Calculations on CsCl-type MgPd (under biaxial strain of +1% in the (001) plane) with r2SCAN yield a cell volume per atom of 15.6 Å^3/atom. In the lab, unstrained MgPd (Pm-3m) shows a volume of 15.19 Å³/atom (diffraction).